DFT results

- orthorhombic lead monoxide, silver replacing lead (Ag$_{\mathrm{Pb}}$): the study of a defect (r2SCAN+rVV10, against HSE06's band edges) E$_f$(defect) at E$_F$ = (E$_V$ + E$_C$)/2 for the most favorable chemical potentials 1.25 eV
- C$_3$Nb$_4$Sn in P6$_3$/mmc, #194: r²SCAN theoretical density 8.08 g/cm^3, formation energy ΔE$_{cp}$ relative to the most competing phases 26 meV atom⁻¹, cohesion energy 7.06 eV per atom, DOS at the Fermi level 0.42 per eV per atom
- AuNb$_6$Rh in Pm$\bar{3}$, #200, (201) surface: r²SCAN surface formation energy 2.56 J m⁻²
- Gd$_4$O$_4$Se$_3$ in Amm2, #38: HSE theoretical E$_g$^dir 2.07 eV, theoretical E$_g$^SOC 2.04 eV; vs observed: Gd4O4Se3 (C2/m): band gap = 1.46 eV (powder, diffuse reflectance)
- Al2TeSe2 in I41md, (310) surface: r²SCAN surface formation energy 0.52 J m⁻²
- BeP$_2$Ti$_3$ in Pnma, #62: r2SCAN+rVV10 magnetic moment 0.00 μB per atom
- HfRu$_2$Zr in Fm$\bar{3}$m, #225: r2SCAN, Reuss's bound at 300 K r2SCAN Reuss-averaged bulk modulus at 300 K 195.8 GPa
- MgCdSi2P4 in I-4: HSE theoretical energy band gap 2.09 eV
- Ga$_2$Hg$_5$Se$_8$ in I$\bar{4}$m2, #119: HSE theoretical energy band gap 0.90 eV
- C-type scandium(III) oxide, (111) surface: r²SCAN ionization potential (semilocal DFT) 6.76 eV, depth of the conduction band minimum below the vacuum level in semilocal DFT 2.32 eV
- ThNi2Ge2 in I4/mmm, (105) surface, no spin: r²SCAN vacuum work function 3.72 eV
- NaCl-type barium sulphide: HSE theoretical E$_g$^dir 3.27 eV, theoretical E$_g$^SOC 3.08 eV, theoretical density 4.27 g/cm^3, formation energy ΔE$_{cp}$ relative to the most competing phases -324 meV atom⁻¹; vs observed: smallest direct gap = 3.94 eV (NaCl type, single crystal, 2 K, direct gap at X point), band gap = 3.8 eV (rock salt), density = 4.3 g/cm³ (cubic, 293 K)
- InN$_2$Zr$_3$ in P6$_3$/mmc, #194, (10$\bar{1}$0) surface: r²SCAN vacuum work function 3.40 eV
- AsF$_{48}$N$_{15}$S$_{16}$ in Cm, #8: HSE06+D3 theoretical energy band gap 4.45 eV
- K$_2$O$_3$Se in P$\bar{3}$, #147: r2SCAN+rVV10 theoretical density 3.09 g/cm^3, formation energy ΔE$_{cp}$ relative to the most competing phases -87 meV atom⁻¹, cohesion energy 3.83 eV per atom; vs observed: K2O3Se (phase not stated): density = 2.851 g/cm³
- Cu2MgSiTe3S in Cm: DD-r2SCANH with spin-orbit coupling theoretical energy band gap 1.74 eV